formula; symmetry; case; experimental value; functional; remark; result
Ni2GeSi; #11; -; -; GGA-PBEsol; -; volume per atom 12.5 A^3/atom
MgK2Cl4; #139; (100) face, 4.9 Å thick; -; PBE+D3(BJ); -; conduction band minimum below the vacuum level 1.89 eV
Cu2ScN2I; #187; neutral Cu-site vacancy, 24-atom supercell, referenced to the pure elements; -; DFT-LDA; doubtful: it includes the strain energy of another functional's geometry; formation energy 1.20 eV
Ge2NPO; Cc; (010) surface, 9.3 Å film; -; GGA-PBEsol; -; calculated energy band gap 1.24 eV
InNi2Nb; #123; (110) face, 8.9 Å thick; -; GGA-PBEsol; -; D(E) averaged from about 0.2 eV below to about 0.2 eV above E_F 0.616 states/eV per atom
In2S3; #166; isolated sheet, 3L; -; r2SCAN+D3(BJ); -; ionization potential (IP) 7.01 eV
t-HfO2; -; (100) face, 5.3 Å thick; HfO2 (phase not stated): electron affinity = 2.7 eV; GGA-PBE; -; conduction band minimum below the vacuum level 2.21 eV
Ti3Co3Ge2Si; P3; neutral Si-on-Ge antisite (next to 6 Co and 3 Ti), 27-atom cell; -; r2SCAN meta-GGA; -; D(E) averaged from about 0.4 eV below to about 0.4 eV above E_F 0.667 states/eV per atom
In2AlAs3; P3m1; (11-20) surface, 8.5 Å film; -; r2SCAN meta-GGA; -; ionization potential (IP) 5.33 eV
γ-P3N5; #44; (100) face, 6.5 Å thick; -; LAK; -; vacuum work function 6.81 eV
HfTa3C4; Pm-3m; P substituting for C (next to 2 Hf and 4 Ta), 1 in 16; -; r2SCAN meta-GGA; -; D(E) averaged from about 0.4 eV below to about 0.4 eV above E_F 0.300 states/eV per atom
AlTh2; #140; (101) face, 9.0 Å thick; -; r2SCAN+SOC; -; vacuum work function 3.22 eV
Zn5SeTe4; R3m; (11-20) surface, 4.2 Å film; -; r2SCAN meta-GGA; -; surface energy 0.25 J m⁻²
InSc3YN5; #44; (010) face, 6.9 Å thick; -; GGA-PBEsol; -; calculated energy band gap 0.63 eV
GeSnSTe; #38; isolated sheet, 3L; -; r2SCAN+rVV10; doubtful; vacuum work function 4.48 eV
KNaTiO3; C2/c; neutral K vacancy, 36-atom cell; -; GGA-PBEsol; -; "total spin moment m_s of the cell 0.998 μ_B; max. atomic spin moment m_s 0.075 μ_B"
CrB-type CaSi; -; (001) face, 13.5 Å thick; -; GGA-PBEsol; -; D(E) averaged from about 0.2 eV below to about 0.2 eV above E_F 0.257 states/eV per atom
FeSi-type MnSi; -; (001) face, 9.1 Å thick; -; GGA-PBE; -; vacuum work function 4.27 eV
ferrite (Fe); -; (001) face, 8.5 Å thick; -; RPBE; -; "D(E) averaged from about 0.2 eV below to about 0.2 eV above E_F 0.908 states/eV per atom; spin polarisation near the Fermi level -51.89 %; max. atomic spin moment m_s 3.134 μ_B"
delta-WN; -; (11-20) face, 5.7 Å thick; -; GGA-PBEsol; -; surface energy 2.03 J m⁻²
In2AlP2As; #8; -; -; GGA-PBEsol; -; "directional harmonic mean hole mass ⟨1/m_h*⟩⁻¹ 0.204 m_e; formation energy referenced to the Cm phases of In3P2As and Al3P2As 10.71 meV/atom"
GaAlLa2Se6; #146; -; -; GGA-PBE; -; effective mass of electrons 1.01 m_e
NbTa2Ge4Si2; #21; -; -; r2SCAN meta-GGA; -; ΔH_f -0.30 eV/atom
CrPS4; #12; -; CrPS4 (C2): volume = 20.16 Å³/atom (diffraction); rev-vdW-DF2; -; volume per atom 19.9 A^3/atom